DFT results

| crystal | space group | system | theory | remark | enthalpy of formation [eV atom⁻¹] | experiment |
|---|---|---|---|---|---|---|
| ordered Ta₀.₅Nb₀.₅C | Imm2, orthorhombic | - | DFT-PBEsol | - | -0.23 | - |
| HfN | P63/mmc | started as NiAs type | RPBE | doubtful: it includes the strain energy of another functional's geometry | -1.39 | HfN (cubic, Fm-3m): formation enthalpy = -88.24 kcal/mol |
| Bh-ordered CoPt | - | - | DFT-PBEsol | - | -0.01 | CoPt (P4/mmm): formation enthalpy = -25 kJ/mol (thermochemical compilation) |
| AlIn₅N₆ | P6̄m2, hexagonal | - | PBE+D3(BJ) | - | 0.25 | - |
| Na₂Cl₃ | R3̄c, rhombohedral | - | MACE-MPA-0 (machine-learned potential) | doubtful: it relaxed to a cell whose proportions differ from the given one's by over 8% | -1.36 | - |
| CsRbPt₃S₄ | Cmcm, orthorhombic | - | LAK | doubtful: it includes the strain energy of another functional's geometry | -0.97 | - |
| ordered Mg₀.₅Zn₀.₅Zr₂O₅ | Amm2, orthorhombic | - | DFT-PBEsol | doubtful: it includes the strain energy of another functional's geometry | -3.13 | - |
| CsAsTe₂ | P4/mbm, tetragonal | - | PET-MAD-S 1.6 (machine-learned potential) | - | -0.36 | - |
| NiCu | P6̄m2, hexagonal | - | DFT (LDA) | - | 0.02 | - |
| Mn₃WP₂As₂ | Pm, monoclinic | - | DFT-PBEsol | - | -0.41 | - |
| BaNb₅VO₁₆ | Amm2, orthorhombic | - | PBE+U | - | -2.92 | - |
| Cu₃PBi | Pmm2, orthorhombic | - | DFT-PBEsol | - | 0.13 | - |
| InGa₅N₆ | P3m1, trigonal | - | MACE-MPA-0 (machine-learned potential) | - | -0.40 | - |
| ordered Cd₀.₅Zn₀.₅WO₄ | P2, monoclinic | - | DFT (LDA) | doubtful: it includes the strain energy of another functional's geometry | -2.21 | - |
| cubic spinel cadmium stannate | - | - | DFT-PBE | - | -1.21 | - |
| ordered Sn₀.₂Si₀.₈C | P3m1, trigonal | - | SevenNet-l3i5 (machine-learned potential) | - | 0.05 | - |
| W₃NbS₄Te₄ | Pm, monoclinic | - | LAK | doubtful: it includes the strain energy of another functional's geometry | -0.40 | - |
| NbReS₃Te | P3m1, trigonal | - | MACE-MPA-0 (machine-learned potential) | doubtful: it includes the strain energy of another functional's geometry | -0.51 | - |
| HfVO₄ | R3̄m, rhombohedral | - | vdW-DF | doubtful: it includes the strain energy of another functional's geometry | -2.89 | - |
| GdInO3 | C2/m | - | DFT-PBE | - | -2.44 | - |
| tin monoxide (SnO) | P6₃mc, hexagonal | - | rVV10 | - | -1.06 | SnO (tetragonal, P4/nmm): formation enthalpy = -286.8 kJ/mol (298.15 K) |
| NbSnS₂Se₂ | P3m1, trigonal | - | r²SCAN+D3(BJ) | - | -0.76 | - |
| Sr₂TiSnO₆ | P4/mmm, tetragonal | - | DFT-PBE | - | -2.64 | - |
| ruthenium dioxide (RuO₂) | P4₂/mnm, tetragonal | - | DFT (r2SCAN) | doubtful: it includes the strain energy of another functional's geometry | -1.20 | formation enthalpy = -313.5 kJ/mol (298.15 K, solid-electrolyte emf with measured heat capacities) |